First-principles data

We ran r2SCAN on monoclinic ordered In0.5Ga0.5As0.5Sb0.5 (Pm) and found that its heat of formation is -0.28 eV atom⁻¹.
We ran PBEsol on cubic ZrBaO3 (Pm-3m) (uniaxially strained by +1.2% along [001]) and found that its volumetric mass density is 6.196 g/cc, its average nearest-neighbour interatomic distance is 2.269 Å, its shortest Zr–neighbor distance in the first coordination shell is 2.090 Å, its longest center-to-vertex distance in the Zr coordination polyhedron is 2.120 Å and its average strain perpendicular to the loading direction is -0.241 %. Experiment gives unstrained ZrBaO3 (Pm-3m) a density of 6.26 g/cm³ (pycnometry).
We ran PBEsol on AuAgGa4 (Pmn21) (+1.6% biaxial strain in the (010) plane, other dimensions held) and found that its density of states N(E) averaged over approximately EF ± 0.4 eV is 0.335 states/eV per atom, its energy difference ΔE with respect to the unstrained lattice is 4.949 meV per atom and its average in-plane stress (σxx + σyy)/2 (tensile > 0) is 2.758 GPa.
We ran PET-MAD-S 1.6 (machine-learned potential) on rhombohedral Pb3Sn2CGe4 (R3m) and found that its polycrystalline shear modulus in the Voigt-Reuss-Hill approximation is 22.93 GPa, its E_VRH is 60.15 GPa, its single-crystal elastic constant C11 is 85.14 GPa, its single-crystal elastic constant C12 is 37.80 GPa, its single-crystal elastic constant C13 is 34.02 GPa and its single-crystal elastic constant C33 is 97.50 GPa.
When tetragonal Be2Li2CTe (P4mm) is calculated with PBE, the unit-cell parameter a is 3.375 Å, the c-axis lattice parameter is 6.913 Å, the volumetric mass density is 3.618 g/cc, the average nearest-neighbour interatomic distance is 2.136 Å, the shortest C–neighbor distance in the first coordination shell is 1.780 Å and the longest center-to-vertex distance in the C coordination polyhedron is 1.780 Å.
We ran LDA on monoclinic HfZnSi2O7 (C2) and found that its mh* (harmonic average over directions) is 2.748 m_e.
We ran PBEsol on Hf3Sn3N8 (R-3m) and found that its volume per atom is 13.1 A^3/atom.
We ran PBE on trigonal Nb2HfCN2 (P-3m1) and found that its density of states N(E) averaged over approximately EF ± 0.2 eV is 0.361 states/eV per atom.
We ran PBE on cubic GeHfO4 (F-43m) and found that its volume per atom is 25.4 A^3/atom. In experiments on GeHfO4 (I41/a), the volume is 10.34 Å³/atom (diffraction).
When fluorite-type CoSi2 is calculated with LDA, the volume per atom is 12.3 A^3/atom. In the lab, it shows a volume of 12.87 Å³/atom (diffraction).
When orthorhombic ordered Cs0.5K0.5Cl (Cmcm) is calculated with PBE, the heat of formation is -1.94 eV atom⁻¹.
We ran PET-OMAD-S (machine-learned potential) on trigonal Te (P3121) (remark: without LO-TO splitting) and found that its maximum zone-center phonon frequency (no LO-TO splitting) is 130 cm^-1. Experiment gives it a highest zone-centre phonon of 141.2 cm⁻¹ (powder, Raman).
We ran TPSS on La2BiFeO6 (P-6m2) and found that its density of states N(E) averaged over approximately EF ± 0.2 eV is 0.283 states/eV per atom, its degree of spin polarisation around EF is 3.32 % and its largest atomic spin magnetic moment is 3.613 Bohr magnetons.
We ran HSEsol on orthorhombic CrLi2O4 (Cmcm) and found that its calculated minimum direct band gap is 3.829 eV.
We ran PBE+D3 on trigonal SnSi5C6 (P3m1) (+2.4% isotropic strain within the (0001) plane) and found that its mh* (harmonic average over directions) is 0.635 m_e.
We ran revPBE on hexagonal SnNaN (P63mc) and found that its volume per atom is 18.4 A^3/atom. As measured, SnNaN (P63mc) has a volume of 17.44 Å³/atom (220 K, diffraction).
When AuPO2 (R-3m) (on the lattice of AuAsO2) is calculated with PBEsol, the average nearest-neighbour interatomic distance is 2.100 Å and the average of the 6 shortest interatomic distances from the P site is 2.138 Å.
When wurtzite LiF (-1% isotropic strain within the (0001) plane) is calculated with PBEsol, the lowest zone-center optical phonon frequency (negative if imaginary) is 137.8 cm^-1, the direction-averaged optical dielectric constant is 1.907, the long-wavelength index of refraction (isotropic average) is 1.381 and the double refraction (ne − no) is 0.005. Experimentally, unstrained LiF (Fm-3m) has a refractive index of 1.4 (at 1060 nm, 298 K). Experimentally, unstrained LiF (rocksalt, Fm-3m) has an electronic permittivity of 1.92 (long-wavelength electronic).
We ran GFN1-xTB (tight binding) on karrooite (MgTi2O5) (Cmcm) (+1% biaxial strain in the (001) plane) and found that its energy difference ΔE with respect to the unstrained lattice is 1.660 meV per atom and its average in-plane stress (σxx + σyy)/2 (tensile > 0) is 2.631 GPa.
We ran WC on monoclinic ordered YSc1.5Al0.5N3 (Cm) (remark: doubtful: the gap is so narrow that the bands may be inverted) and found that its CBM effective mass is 0.19 m_e.
We ran PBE+U on monoclinic V4NaO10 (C2/m) and found that its unit-cell parameter a is 11.69 Å, its b lattice parameter is 3.701 Å, its c-axis lattice parameter is 9.301 Å and its conventional unit-cell parameter β is 91.40 deg.
When trigonal RuCr3CN3 (P3m1) is calculated with PBEsol, the volumetric mass density is 7.724 g/cc, the average nearest-neighbour interatomic distance is 1.985 Å, the unit-cell parameter a is 2.711 Å, the c-axis lattice parameter is 10.51 Å and the average of the 6 shortest interatomic distances from the Cr site is 2.003 Å.
When trigonal ordered Cd0.5Hg0.5S0.5Se0.5 (P3m1) is calculated with PBE, the volume per atom is 28.4 A^3/atom.
When a 2D slab of ordered Sn0.375Ge0.625S0.5Se0.5 (isotropic in-plane strain of +1%) is calculated with HSE06, the calculated minimum direct band gap is 1.359 eV.
We ran PBE+D3 on orthorhombic InAgSTe (I212121) and found that its bulk modulus K is 49 GPa.
We ran MACE-MPA-0+D3(BJ) (machine-learned potential) on Sc2SeTe2 (R3m) and found that its lowest zone-center optical phonon frequency (negative if imaginary) is 57.66 cm^-1.
We ran PBEsol on tetragonal ordered Hf0.5Ti0.5CO4 (I-4m2) (at 1.5 GPa) and found that its unit-cell parameter a is 6.255 Å, its c-axis lattice parameter is 5.310 Å, its volumetric mass density is 6.047 g/cc and its average nearest-neighbour interatomic distance is 1.505 Å.
We ran PBE on a sheet of InTe (+1% uniaxial strain in its plane, at right angles to a shortest lattice vector) and found that its CBM depth below vacuum is 4.12 eV.
We ran PBE on monoclinic ordered Sn0.5Ge0.5Si2N4 (Pm) and found that its CBM effective mass is 0.42 m_e.
We ran PET-OMat-S (machine-learned potential) on monoclinic ordered ZnS0.6Te0.4 (C2) (uniaxially strained by +2% along [010]) and found that its volume per atom is 23.7 A^3/atom.
When tetragonal VTi3O8 (P-4m2) (at 5 GPa) is calculated with PBE, the volume per atom is 11.1 A^3/atom.
When orthorhombic Zr2PbBaO6 (Amm2) is calculated with PBE (remark: doubtful), the mh* (harmonic average over directions) is 1.665 m_e.